Simulation summary

According to HSE06, CuBe2GaSe4 (I-42m) has a magnetic moment of 0.0 μB per atom.
At the PBEsol level, the (11-20) surface of Zr2NiAl3 (R-3m) (no spin) shows an electron work function of 4.2 eV.
At the r²SCAN+rVV10 level, Cd3BeTe4 (P-43m) shows a magnetic moment of 0.0 μB per atom.
At the r²SCAN level, Y4Ga2O(001) surface (Cmce) shows a specific surface energy of 1.1 J/m^2.
According to HSE06, LaBi7Ti6O24 (P1) has an enthalpy of formation of -2.3 eV/atom.
According to DD-r²SCANH with spin-orbit coupling, Mg3In2S6 (R3) has a calculated energy band gap of 3.5 eV.
At the r²SCAN level, Cu2MgSiSe2S2 (Pmn21) shows an ε_elec from r2SCAN of 6.53.
At the the Boltzmann equation for a metal (on r²SCAN's electron-phonon coupling, with PBEsol's spin-orbit correction) level, BaPb6Sn2 (P4/mmm) shows an electron λ_mfp (300 K, r2SCAN, any SOC correction applied) of 2.6 nm, a resistivity due to phonon scattering at room temperature, calculated with the r2SCAN functional and any correction for spin-orbit interaction of 107.50 micro-ohm cm, a 300 K resistivity of 8-nm-wide square nanowires from r2SCAN, corrected for spin-orbit interaction where applicable of 102.7 micro-ohm cm, an electron transport relaxation time τtr at room temperature (Drude model, r2SCAN, incl. any SOC correction) of 3.3 fs, a maximum-to-minimum directional resistivity ratio of 1.52 and an intrinsic (phonon-limited) resistivity along the easy transport direction at room temperature of 82.89 micro-ohm cm.
According to r²SCAN, sulvanite-type Cu3VSe4 has a cell volume per atom of 22 Å³ per atom.
At the r²SCAN level, V8Rh (I4/mmm) (remark: the magnetic order is undecided) shows a magnetic moment of 0.0 μB per atom.
At the r²SCAN+D4 level, Si2Te (Cmcm) shows a magnetic moment of 0.0 μB per atom.
At the r²SCAN level, AgCuZnSiTe4 (I-4) shows a mass per unit volume of 5.70 g/cm3, an energy above the convex hull of competing phases of 28 meV/atom and an atomization energy per atom of 2.96 eV/atom.
At the r²SCAN level, Rb2VF5 (P4/mmm) shows a magnetic moment of 0.0 μB per atom.
At the r²SCAN+rVV10 level, SrPt2Cd4(211) surface (P42/mnm) shows an electron work function of 3.9 eV.
At the r²SCAN level, CaPo (Fm-3m) shows a shear modulus of 23 GPa and a tensile modulus of 57 GPa.
According to HSE06, In2O(PO4) (P-1) has a calculated energy band gap of 3.5 eV.
According to HSE06, stillwellite-type CaBPO5 has a calculated energy band gap of 7.4 eV.
According to r²SCAN+rVV10, As2OS2(10-1) surface (P-1) has an ionization potential (IP) of 5.8 eV.
According to r²SCAN+rVV10, harmonic, Ag2HgGeS4 (Pc) has a minimum r2SCAN phonon frequency at cell-doubling zone-boundary points (negative if imaginary) of 16 cm^-1, a max. phonon frequency at q = 0 (r2SCAN, without NAC) of 386 cm^-1, a frequency of the lowest-lying optic mode at the Brillouin-zone centre (r²SCAN, imaginary taken as negative) of 20 cm^-1, a mode-averaged phonon frequency ω_avg from the r2SCAN meta-GGA of 176 cm^-1, a zero-point energy EZP from r2SCAN phonons of 32.7 meV/atom and a ratio of upper to lower edge energy of the lowest-energy phonon gap with the r2SCAN meta-GGA (taken as 1 if gapless) of 1.2.
According to r²SCANh, Ba3ZnTiWO9 (P63mc) has a calculated min. direct gap of 4.24 eV, a calculated band gap with SOC of 4.15 eV, a mass per unit volume of 6.87 g/cm3 and an energy above the convex hull of competing phases of 8 meV/atom.
According to r²SCAN+rVV10, 4H-ZnS has an enthalpy of formation of -1.0 eV/atom. Experimentally, ZnS (phase not stated) has a formation enthalpy of -206 kJ/mol (298 K).
According to r²SCAN+U, spinel HgCr2O4 has a shear modulus of 52 GPa and a tensile modulus of 141 GPa.
According to vdW-DF3-opt2, TiTe5 (Cmcm) has a cell volume per atom of 31 Å³ per atom.
According to r²SCAN+U, SrZnCr(PO4)2 (P-1) has a magnetic moment of 0.0 μB per atom.
At the the Bethe-Salpeter equation for an X-ray absorption spectrum (on r²SCAN's bands) level, Na2[B(OH)4]Cl (P4/nmm) shows an O K-edge XANES first-peak cross section (BSE) of 1.51 Mb.
According to Boltzmann equation in r²SCAN+U, Al2V2O7 (C2/c) (remark: without scattering by spins) has a lattice thermal conductivity anisotropy κ_max/κ_min at room temperature (r2SCAN+U, BTE) of 1.15, a minimum over directions of the lattice thermal conductivity κl at room temperature from Boltzmann transport using r2SCAN with a Hubbard U correction of 4.35 W/m-K, a κl,avg (300 K, phonon BTE, r2SCAN+U) of 4.77 W/m-K and a r2SCAN+U direction-averaged lattice thermal conductivity κL for 50 nm grains at room temperature of 3.5 W/m-K.
According to r²SCAN, Li3ScIn4 (R-3m) has an enthalpy of formation of -0.4 eV/atom.
According to DD-RSH-CAM with spin-orbit coupling, InGeO3 (P-31m) has a calculated lowest direct band-to-band transition energy minus band gap in DD-RSH-CAM of 0.07 eV.
According to phonons alone in r²SCAN, at 300 K, SrCu2As2 (C2/m) has an electron λ_mfp (300 K, r2SCAN, any SOC correction applied) of 8.8 nm and a phonon-limited electrical resistivity at room temperature of 38.08 micro-ohm cm. In experiments on SrCu2As2 (I4/mmm), the resistivity is 54 μΩ cm (in the basal plane, 300 K, four-probe ac).
According to r²SCAN, Ta3Zn3N (Fd-3m) has a mass per unit volume of 12.93 g/cm3, an energy above the convex hull of competing phases of -1 meV/atom, an atomization energy per atom of 5.27 eV/atom and an electronic DOS g(EF) of 0.52 per eV per atom.
According to r²SCAN, Sr2MgTeO6 (C2/m) has a cell volume per atom of 12 Å³ per atom.
According to r²SCAN, LaGe (Cmcm) has a r2SCAN superconducting coherence length in the clean limit of 471 nm, a defect-free London length λL with the r2SCAN functional of 81 nm, a twice the first moment of the Eliashberg function α²F(ω) in r2SCAN of 98 meV² and a logarithmic average phonon frequency ω_log in r2SCAN of 12.6 meV.